Calculated properties

formula, space group, case, functional, remark, average volume per atom [A^3/atom], experiment
tetragonal strontium molybdenum oxide (SrMoO4), I41/amd, -, r²SCAN+rVV10, -, 17, SrMoO4 (I41/a): volume 14.71 Å³/atom (diffraction)
tetragonal GaBN2, P-4m2, [110] axis strained uniaxially by +1%, DFT-PBEsol, -, 8, -
rhombohedral CuGeBiSe, R3m, -, MACE-MPA-0 (machine-learned potential), -, 27, -
orthorhombic cesium neptunium copper sulfide (CsNpCuS3), Cmcm, -, DFT (LDA), -, 24, "volume 25.55 Å³/atom (100 K, diffraction)"
cubic Ag2HfSO6, Fm-3m, -, LAK, -, 11, -
monoclinic cesium chromium selenide (CsCr5Se8), C2/m, under 2 GPa, DFT-PBEsol, -, 21, -
triclinic Li4H16As3PC4O12, P1, -, r²SCAN+D4, doubtful: the cell isn't fully relaxed, 10, -
Y2CrNiGe4, Amm2, -, DFT-PBEsol, not the ground state, 18, -
monoclinic Sc2Sb2Se3Te3, Pm, under 4 GPa, rev-vdW-DF2, -, 26, -
orthorhombic indium aluminum arsenide (InAl3As4), Cmmm, -, DFT-PBEsol, -, 19, -
orthorhombic barium hafnium zirconium oxide (Ba6HfZr3O14), Amm2, -, DFT-PBEsol, -, 16, -
Sc2Ni8ZnAu, P-4m2, -, DFT (r2SCAN), -, 13, -
hexagonal CrCo5 intermetallic, P-62m, -, DFT (r2SCAN), doubtful, 11, -
monoclinic manganese iron cobalt germanide (MnFe5CoGe), P2/m, ordered P2/m structure with 32% unlike-atom pairs, DFT-PBEsol, -, 11, -
tetragonal CuMoFe2Pt4 intermetallic, P4/mmm, ε_biax = +0.75% in the (001) plane, hybrid DFT (HSE06), -, 14, -
cubic NiAu intermetallic, Pm-3m, -, EAM (force field), -, 14, -
tetragonal Pt5Zn intermetallic, P4/mmm, -, vdW-DF-C09, -, 15, -
tetragonal Sr2Ca2Sb2Te, I4/mmm, -, TPSSh, -, 39, -
rhombohedral Fe6C3N2, R-3m, under 2 GPa, PET-OMat-S (machine-learned potential), -, 9, -
tetragonal tantalum selenide (Ta2Se), P4/nmm, ε_biax = -1% in the (001) plane, HSE06+D3(BJ), -, 17, unstrained Ta2Se (P4/nmm): volume 18.67 Å³/atom (diffraction)
orthorhombic BaSeBr, Immm, -, DFT-PBEsol, -, 35, -
tetragonal cadmium magnesium sulfide (Cd2MgS3), I4/mmm, -, DFT-PBEsol, -, 19, -
monoclinic barium scandium oxide (Ba2Sc2O5), C2/m, -, DFT (r2SCAN), -, 17, -
rhombohedral magnesium lanthanum tantalum oxide (Mg2LaTaO6), R-3, -, rMS-RPBEl, -, 13, -